As measured, Nb0.8Sn0.2 (alloy, A15 (Cr3O type), Pm-3n) has a superconducting temperature of 5.6 K (highly disordered, fired at 1800 C for 3 h). When Nb4Sn (Cmmm) is calculated with isotropic Eliashberg theory in r2SCAN, the superconducting transition temperature from isotropic Eliashberg theory is 12.1 K.
We ran isotropic Eliashberg theory in r2SCAN on ScIn2S4 (Imma) (spin-orbit: if heavy) and found that its superconducting transition temperature from isotropic Eliashberg theory is 10.1 K.
We ran Eliashberg theory (on r2SCAN's linear response, with PBEsol's spin-orbit correction) on BaIrSi3 (I4mm) (spin-orbit: if heavy) and found that its superconducting transition temperature from isotropic Eliashberg theory is 1.5 K, its r2SCAN superconducting critical temperature from the anisotropic Eliashberg equations with any spin–orbit coupling (SOC) correction applied is 1.6 K, its λ is 0.50, its ω_log (r2SCAN, with any SOC correction) is 19.7 meV, its r2SCAN electronic specific heat coefficient γ, including any spin-orbit correction is 6.30 mJ/(mol K²) and its clean-limit London penetration depth (r2SCAN, with any spin-orbit correction) is 60 nm.
We ran Eliashberg theory (on r2SCAN's linear response, with PBEsol's spin-orbit correction) on Zr6AuIn (F4132) (spin-orbit: if heavy) and found that its superconducting transition temperature from isotropic Eliashberg theory is 0.3 K, its r2SCAN superconducting critical temperature from the anisotropic Eliashberg equations with any spin–orbit coupling (SOC) correction applied is 0.3 K, its λ is 0.41, its ω_log (r2SCAN, with any SOC correction) is 14.4 meV, its r2SCAN electronic specific heat coefficient γ, including any spin-orbit correction is 20.82 mJ/(mol K²) and its clean-limit London penetration depth (r2SCAN, with any spin-orbit correction) is 85 nm.
As measured, Ni3ZnN (perovskite, Pm-3m) has a superconducting temperature of 3 K (approximate). We ran isotropic Eliashberg theory in r2SCAN on Ni3ZnN (Cmcm) and found that its superconducting transition temperature from isotropic Eliashberg theory is 0.0 K.
When Sc3ZrNb2N6 (Cmcm) is calculated with isotropic Eliashberg theory in PBEsol, the superconducting transition temperature from isotropic Eliashberg theory is 1.1 K.
In experiments on RhTe2 (Pa-3), the superconducting temperature is 1.51 K (pyrite type, low-temperature modification). We ran Eliashberg theory (on r2SCAN's linear response, with PBEsol's spin-orbit correction) on pyrite-type RhTe2 (spin-orbit: if heavy) and found that its superconducting transition temperature from isotropic Eliashberg theory is 3.8 K, its r2SCAN superconducting critical temperature from the anisotropic Eliashberg equations with any spin–orbit coupling (SOC) correction applied is 4.7 K, its λ is 0.72, its ω_log (r2SCAN, with any SOC correction) is 12.3 meV, its r2SCAN electronic specific heat coefficient γ, including any spin-orbit correction is 7.97 mJ/(mol K²) and its clean-limit London penetration depth (r2SCAN, with any spin-orbit correction) is 68 nm.
When Sc2H2S (P-3m1) (spin-orbit: if heavy) is calculated with isotropic Eliashberg theory in r2SCAN, the superconducting transition temperature from isotropic Eliashberg theory is 0.0 K.
We ran Eliashberg theory (on r2SCAN's linear response, with PBEsol's spin-orbit correction) on Sn6GeAs7 (R-3) (spin-orbit: if heavy) and found that its superconducting transition temperature from isotropic Eliashberg theory is 3.7 K, its r2SCAN superconducting critical temperature from the anisotropic Eliashberg equations with any spin–orbit coupling (SOC) correction applied is 3.7 K, its λ is 0.74, its ω_log (r2SCAN, with any SOC correction) is 11.1 meV, its r2SCAN electronic specific heat coefficient γ, including any spin-orbit correction is 17.56 mJ/(mol K²) and its clean-limit London penetration depth (r2SCAN, with any spin-orbit correction) is 34 nm.
When MoGe (P213) (spin-orbit: if heavy) is calculated with isotropic Eliashberg theory in r2SCAN, the superconducting transition temperature from isotropic Eliashberg theory is 9.6 K.
When Ga3SiTe2 (R3m) (spin-orbit: if heavy) is calculated with Eliashberg theory (on r2SCAN's linear response, with PBEsol's spin-orbit correction), the superconducting transition temperature from isotropic Eliashberg theory is 0.8 K, the r2SCAN superconducting critical temperature from the anisotropic Eliashberg equations with any spin–orbit coupling (SOC) correction applied is 1.3 K, the λ is 0.50, the ω_log (r2SCAN, with any SOC correction) is 11.8 meV, the r2SCAN electronic specific heat coefficient γ, including any spin-orbit correction is 5.27 mJ/(mol K²) and the clean-limit London penetration depth (r2SCAN, with any spin-orbit correction) is 93 nm.
When NbGe2 (P6222) is measured, the superconducting temperature is 2 K (roughly, by heat capacity, on a single crystal). When NbGe2 (P6222) (spin-orbit: if heavy) is calculated with isotropic Eliashberg theory in r2SCAN, the superconducting transition temperature from isotropic Eliashberg theory is 7.1 K.
We ran isotropic Eliashberg theory in r2SCAN on Zr2Nb4In (P4/nmm) and found that its superconducting transition temperature from isotropic Eliashberg theory is 11.0 K.
We ran isotropic Eliashberg theory in r2SCAN on Tb2Al (Pnma) and found that its superconducting transition temperature from isotropic Eliashberg theory is 1.3 K.
We ran isotropic Eliashberg theory in r2SCAN on Sc4Mo5C9 (P-6m2) (spin-orbit: if heavy) and found that its superconducting transition temperature from isotropic Eliashberg theory is 38.4 K.
In experiments on TiN (Fm-3m), the superconducting temperature is 5.49 K. We ran isotropic Eliashberg theory in r2SCAN on rock-salt TiN (spin-orbit: if heavy) and found that its superconducting transition temperature from isotropic Eliashberg theory is 11.6 K.
We ran Eliashberg theory (on r2SCAN's linear response, with PBEsol's spin-orbit correction) on CaTa2CN2 (P63/mmc) (spin-orbit: if heavy) and found that its superconducting transition temperature from isotropic Eliashberg theory is 4.7 K, its r2SCAN superconducting critical temperature from the anisotropic Eliashberg equations with any spin–orbit coupling (SOC) correction applied is 4.5 K, its λ is 0.68, its ω_log (r2SCAN, with any SOC correction) is 19.4 meV, its r2SCAN electronic specific heat coefficient γ, including any spin-orbit correction is 3.68 mJ/(mol K²) and its clean-limit London penetration depth (r2SCAN, with any spin-orbit correction) is 68 nm.
We ran Eliashberg theory (on r2SCAN's linear response, with PBEsol's spin-orbit correction) on LuScNi4B4C2 (P4/mmm) (spin-orbit: if heavy) and found that its superconducting transition temperature from isotropic Eliashberg theory is 19.3 K, its r2SCAN superconducting critical temperature from the anisotropic Eliashberg equations with any spin–orbit coupling (SOC) correction applied is 22.6 K, its λ is 1.16, its ω_log (r2SCAN, with any SOC correction) is 22.7 meV, its r2SCAN electronic specific heat coefficient γ, including any spin-orbit correction is 35.60 mJ/(mol K²) and its clean-limit London penetration depth (r2SCAN, with any spin-orbit correction) is 64 nm.
When La2CuSi3 (P-6m2) (spin-orbit: if heavy) is calculated with isotropic Eliashberg theory in r2SCAN, the superconducting transition temperature from isotropic Eliashberg theory is 0.9 K.
We ran isotropic Eliashberg theory in PBEsol on LiAuGe (P63/mmc) and found that its superconducting transition temperature from isotropic Eliashberg theory is 2.5 K.
When Zr4Nb4Ni (Cmcm) (spin-orbit: if heavy) is calculated with isotropic Eliashberg theory in r2SCAN, the superconducting transition temperature from isotropic Eliashberg theory is 9.4 K.
When CrB-type YGe (spin-orbit: if heavy) is calculated with isotropic Eliashberg theory in r2SCAN, the superconducting transition temperature from isotropic Eliashberg theory is 0.0 K.
We ran Eliashberg theory (on r2SCAN's linear response, with PBEsol's spin-orbit correction) on CdSiTe3 (P-31m) (spin-orbit: if heavy) and found that its superconducting transition temperature from isotropic Eliashberg theory is 0.5 K, its r2SCAN superconducting critical temperature from the anisotropic Eliashberg equations with any spin–orbit coupling (SOC) correction applied is 0.6 K, its λ is 0.52, its ω_log (r2SCAN, with any SOC correction) is 6.3 meV, its r2SCAN electronic specific heat coefficient γ, including any spin-orbit correction is 11.32 mJ/(mol K²) and its clean-limit London penetration depth (r2SCAN, with any spin-orbit correction) is 121 nm.
When Ti2InB2 (P-6m2) is calculated with isotropic Eliashberg theory in r2SCAN, the superconducting transition temperature from isotropic Eliashberg theory is 0.0 K.
We ran isotropic Eliashberg theory in r2SCAN on Tc4C (R-3m) (spin-orbit: if heavy) and found that its superconducting transition temperature from isotropic Eliashberg theory is 6.2 K.
In experiments on ScS (Fm-3m), the superconducting temperature is 4.8 K (by specific heat, on a polycrystal). When rock-salt ScS (Fm-3m) is calculated with isotropic Eliashberg theory in PBEsol, the superconducting transition temperature from isotropic Eliashberg theory is 5.7 K.
When La6YCd (Fm-3m) is calculated with isotropic Eliashberg theory in PBEsol, the superconducting transition temperature from isotropic Eliashberg theory is 5.5 K.
We ran isotropic Eliashberg theory in r2SCAN on Ag3Ga2Al4 (P-3m1) (spin-orbit: if heavy) and found that its superconducting transition temperature from isotropic Eliashberg theory is 0.6 K.
When LiBeSc2Ti4N7 (R3m) is calculated with isotropic Eliashberg theory in r2SCAN, the superconducting transition temperature from isotropic Eliashberg theory is 10.1 K.
When Ta2Nb4C5N (C2/m) is calculated with isotropic Eliashberg theory in r2SCAN, the superconducting transition temperature from isotropic Eliashberg theory is 11.7 K.
When Zr8Tc (R-3) (spin-orbit: if heavy) is calculated with isotropic Eliashberg theory in r2SCAN, the superconducting transition temperature from isotropic Eliashberg theory is 11.0 K.
When TlPb2 (P-3m1) (spin-orbit: if heavy) is calculated with Eliashberg theory (on r2SCAN's linear response, with PBEsol's spin-orbit correction), the superconducting transition temperature from isotropic Eliashberg theory is 7.4 K, the r2SCAN superconducting critical temperature from the anisotropic Eliashberg equations with any spin–orbit coupling (SOC) correction applied is 7.6 K, the λ is 2.15, the ω_log (r2SCAN, with any SOC correction) is 3.9 meV, the r2SCAN electronic specific heat coefficient γ, including any spin-orbit correction is 11.60 mJ/(mol K²) and the clean-limit London penetration depth (r2SCAN, with any spin-orbit correction) is 51 nm.